Simulation summary

Al3InN3As (P3m1)
functional: DFT-r2SCAN
remark: without LO-TO splitting
highest Γ-point phonon frequency: 719 1/cm

NbGaPb2O6 (I4/m)
functional: DFT-HSE06
remark: without LO-TO splitting
highest Γ-point phonon frequency: 826 1/cm

Al2In3P4Sb (Imm2), -1.6% uniaxial strain along [100]
functional: DFT-HSE06
remark: without LO-TO splitting
highest Γ-point phonon frequency: 423 1/cm

BaAuZn3 (I4mm)
functional: DFT-HSE06
remark: doubtful: it relaxed to a cell whose proportions differ from the given one's by over 8%; without LO-TO splitting
highest Γ-point phonon frequency: 145 1/cm

SnGe3C2 (P3m1), -1.6% biaxial strain in the (0001) plane
functional: DFT-r2SCAN
remark: without LO-TO splitting
highest Γ-point phonon frequency: 653 1/cm

rhombohedral perovskite potassium niobate
functional: DFT-PBEsol
remark: without LO-TO splitting
highest Γ-point phonon frequency: 568 1/cm
experiment: highest zone-centre phonon = 600 cm⁻¹ (A1(TO) frequency)

cesium hexafluoroosmate(V) (R-3m), +3.6% shear strain between [1-100] and [11-20]
functional: MACE-MPA-0 (machine-learned potential)
remark: without LO-TO splitting
highest Γ-point phonon frequency: 637 1/cm

Co3N (P6322)
functional: DFT-r2SCAN
remark: doubtful; without LO-TO splitting
highest Γ-point phonon frequency: 554 1/cm

KH4WNS4 (I-4)
functional: PET-MAD-S 1.6+D3(BJ) (machine-learned potential)
remark: without LO-TO splitting
highest Γ-point phonon frequency: 3156 1/cm

Zn2AuZr3 (P4/mmm)
functional: DFT-r2SCAN
remark: without LO-TO splitting
highest Γ-point phonon frequency: 184 1/cm

montroydite (mercuric oxide) (Pnma), +2% biaxial strain in the (001) plane
functional: rVV10
remark: without LO-TO splitting
highest Γ-point phonon frequency: 539 1/cm

Ge7C (Amm2), -1.6% biaxial strain in the (001) plane
functional: PET-MAD-S 1.6 (machine-learned potential)
remark: without LO-TO splitting
highest Γ-point phonon frequency: 554 1/cm